Compound, Symmetry, measured, Functional, Result
potassium hexachlorotantalate(IV), No. 225, "formation enthalpy -1684 kJ/mol (powder, 298.15 K, National Bureau of Standards evaluation of thermochemical measurements)", PBEsol, heat of formation -1.67 eV per atom
Lu2Fe17, No. 166, -, MACE-MPA-0 (machine-learned potential), lowest optical phonon frequency at Γ (imaginary shown as negative) 66.01 cm-1